[LDA] Ag7AuIn2Sb in Cm (remark: doubtful: it includes the strain energy of another functional's geometry): energy of formation = 0.0 eV per atom
[HSE06@PBE] wurtz-kesterite Li2ZnSnS4: calculated band gap = 3.3 eV [observed: band gap = 2.87 eV (powder, diffuse reflectance)]
[mBEEF] ordered In0.75Al0.25As0.5Sb0.5 in P-4m2, No. 115: energy of formation = -0.3 eV per atom
[r²SCAN] Sc2RuAlO6 in R-3: largest spin moment on one atom = 0.831 μB
[mTASK] β-GaN, -1.6% strain applied along the [110] axis: mean electron mass = 0.17 electron masses [observed: unstrained GaN (zincblende, F-43m): electron mass = 0.15 m_e]
[r²SCAN] BaPt2P in I4_1/amd, No. 141, ε_biax = +4.5% in the (110) plane, all other strains zero: mean distance to the nearest neighbour = 2.685 Å, shortest distance from Ba to its first shell of neighbours = 3.554 Å, longest distance from Ba to its first shell of neighbours = 3.879 Å
[vdW-DF3-opt2] LaNiAl in P-62m, No. 189, (0001)-plane biaxial strain: +2.4%: density of states within about 0.2 eV of the Fermi level = 0.800 states/eV per atom
[OFR2] InSeBr in P3m1, No. 156: median energy of the optical transitions = 5.419 eV
[r²SCAN] Ti4C2AsSe in P-6m2: volume = 13 Å³ per atom
[LAK] ordered AlAs0.75Sb0.25 in R3m, No. 160, -2% strain applied along the [0001] axis (remark: doubtful): mean electron mass = 0.35 electron masses
[sX-LDA] Hg2SeTe in P-4m2, P-4m2 order with 67% unlike pairs (remark: doubtful: it includes the strain energy of another functional's geometry): energy relative to the P-4m2 order with 33% unlike pairs = 2.986 meV/atom
[LDA] UFeAs2 in P4/nmm, No. 129: density of states within about 0.2 eV of the Fermi level = 1.585 states/eV per atom, largest spin moment on one atom = 0.000 μB
[r²SCAN] Zr2BiN in P6_3/mmc, No. 194: volume = 18 Å³ per atom
[GGA-PBEsol] Pd3Se4 in C2/m, No. 12, -1.5% strain applied along the [100] axis: calculated band gap = 0.0 eV
[r²SCAN] Cd2Zn2Hg2S3Se3 in P1, P1 order with 50% unlike pairs: energy of formation = -0.6 eV per atom
[GFN1-xTB (tight binding)] ordered WS0.5Se1.25Te0.25 in P3m1, No. 156: lowest optical phonon at the zone centre (negative if imaginary) = 17.32 cm⁻¹